DFT results

[DFT (r2SCAN)] TaGe2 [P6222]: volume = 16.0 Å³/atom [experiment: volume = 15.79 Å³/atom (diffraction)]
[DFT (r2SCAN)] PbGa2O5 [Cmcm], (110) surface: ionization potential = 6.85 eV
[DFT (r2SCAN)] GdCuSn [P6₃mc]: formation energy = -0.63 eV/atom
[DFT (r2SCAN)] Li₄La₃Au₄ [Immm]: energy of the cheapest swap of two unlike atoms = 0.92 eV
[DFT (r2SCAN)] Pb₁₆MgZn₃Ti₄Nb₈O₄₈ [Cm], (010) slab: surface energy = 0.97 J/m2
[the study of doping limits (r²SCAN+rVV10, against HSE06's band edges)] CuCd₂GaTe₄ [I4̄]: p-type doping limit above the valence-band top = 0.08 eV, n-type doping limit below the conduction-band bottom = 0.50 eV
[DFT (r2SCAN)] CuPdS2 [P42/mmc], (104) surface: surface energy = 0.67 J/m2
[r²SCAN+U] Ca3V10O25 [P1]: volume = 12.6 Å³/atom